Mn4Ta2O9 (P-3c1): theory against experiment

Density
- calculated, r²SCAN: 6.93 g/cm³
- calculated, r2SCAN+U: 6.84 g/cm³
- expt.: 6.81 g/cm³ (hexagonal, Mn4Nb2O9 type, X-ray density)

Highest zone-center phonon (calculated without LO-TO splitting)
- calculated, r2SCAN+U: 781 cm⁻¹
- expt.: 789 cm⁻¹ (polycrystal, 295 K, Raman)

Lattice constant a
- calculated, PBE+U: 5.382 Å
- expt.: 5.334 Å (synchrotron powder X-ray diffraction)
- expt.: 5.337 Å (hexagonal, Mn4Nb2O9 type)
- expt.: 5.31 Å (trigonal corundum-derived, 298 K, powder X-ray diffraction)